{"compound": "B5P3AsSb", "space_group": "R3m", "method": "PET-MAD-S 1.6 (machine-learned potential)", "remark": "without LO-TO splitting", "highest-frequency Γ mode without LO–TO splitting [cm⁻¹]": 783}
{"compound": "Ni4N", "space_group": "Pm-3m", "method": "LAK", "average volume per atom [A^3/atom]": 11}
{"compound": "Mg₂ZrN₂", "space_group": "P3̄m1", "system": "-3% [0001] uniaxial strain", "method": "rSCAN", "mean density of states in a window of roughly ±0.2 eV centred on E_F [states/eV per atom]": 0.229, "strain energy [meV atom⁻¹]": 8.956, "uniaxial stress (tension positive) [GPa]": -7.106}
{"compound": "HfAl₇", "space_group": "Fm3̄m", "method": "DFT-HSE06", "computed bandgap [eV]": 0.0}
{"compound": "Co₂ZnPb", "space_group": "Immm", "method": "DFT-HSE06", "remark": "doubtful: this method may have relaxed the cell to another structure than the given one", "mean density of states in a window of roughly ±0.4 eV centred on E_F [states/eV per atom]": 0.278, "near-E_F spin polarization [%]": -8.64, "maximum site-projected spin moment [μ_B]": 1.996}
{"compound": "SiC", "space_group": "Imm2", "method": "DFT-r2SCAN", "E_f [eV/atom]": 0.4, "observed": "SiC (β, cubic, F-43m): formation enthalpy = -65.3 kJ/mol (298 K)"}
{"compound": "Li₃TaO₄", "space_group": "C2/m", "method": "DFT-r2SCAN", "average volume per atom [A^3/atom]": 9, "observed": "Li3TaO4 (C2/c): volume = 9.39 Å³/atom (diffraction)"}
{"compound": "KGaSi", "space_group": "P63/mmc", "method": "r²SCAN+D3(BJ)", "average volume per atom [A^3/atom]": 27}